Calculated properties

Ag2MoI4O14 [C2/c]; revPBE; volume: 18.1 A^3/atom [experiment: volume = 14.80 Å³/atom (293 K, diffraction)]
B2 RhHo; DFT-PBE; volume: 19.8 A^3/atom [experiment: volume = 19.44 Å³/atom (diffraction)]